DFT results

We ran PBE on AlB2-type VB$_{2}$ and found that its mean atomic volume is 7.8 Å³/atom. As measured, it has a volume of 7.82 Å³/atom (diffraction).

When trigonal CdBeSSe (#156) is calculated with PBEsol, the mean atomic volume is 20.5 Å³/atom.

When face-centered cubic Al is calculated with PBEsol, the mean atomic volume is 16.2 Å³/atom. Experimentally, Al (Fm-3m) has a volume of 16.60 Å³/atom (diffraction).

We ran PET-MAD-S 1.6 (machine-learned potential) on cubic ZnSe ((001)-plane biaxial strain: +2.4%) and found that its mean atomic volume is 23.2 Å³/atom. Measurements on unstrained ZnSe (F-43m) find a volume of 22.76 Å³/atom (diffraction).

When rhombohedral AgNO$_{3}$ (#167) is calculated with LAK, the mean atomic volume is 13.3 Å³/atom. When AgNO3 (Pbca) is measured, the volume is 12.97 Å³/atom (diffraction).

We ran RPBE on hexagonal diamond Si and found that its mean atomic volume is 20.7 Å³/atom. As measured, Si (Fd-3m) has a volume of 20.02 Å³/atom (diffraction).

We ran SevenNet-l3i5 (machine-learned potential) on tetragonal AlCuAu$_{2}$ (#119) and found that its mean atomic volume is 15.8 Å³/atom.

We ran PBEsol on orthorhombic PdLa (#63) and found that its mean atomic volume is 24.5 Å³/atom.

We ran PBEsol on tetragonal W$_{2}$Ta (#139) and found that its mean atomic volume is 16.3 Å³/atom.

We ran PW91 on trigonal SnAuPdSb (#156) and found that its mean atomic volume is 22.5 Å³/atom.

We ran LDA on cubic Li$_{4}$HI$_{3}$ (#221) and found that its mean atomic volume is 22.1 Å³/atom.

When cubic Li (#229) is calculated with PBEsol, the mean atomic volume is 20.2 Å³/atom. When it is measured, the volume is 21.61 Å³/atom (293 K, diffraction).

When CSi3 (P3m1) is calculated with LDA, the mean atomic volume is 14.1 Å³/atom.

When alpha-GeTe (#160) (-2% [1-100] uniaxial strain) is calculated with PBEsol, the mean atomic volume is 26.0 Å³/atom. Measurements on unstrained GeTe (Fm-3m) find a volume of 27.16 Å³/atom (diffraction).

We ran rSCAN on cubic AuCs (#221) ((001)-plane biaxial strain: -0.5%) and found that its mean atomic volume is 39.1 Å³/atom. In experiments on unstrained AuCs (Pm-3m), the volume is 38.60 Å³/atom (293 K, diffraction).

We ran PBE on cubic Au$_{2}$S (#224) and found that its mean atomic volume is 25.3 Å³/atom. Experimentally, it has a volume of 21.09 Å³/atom (diffraction).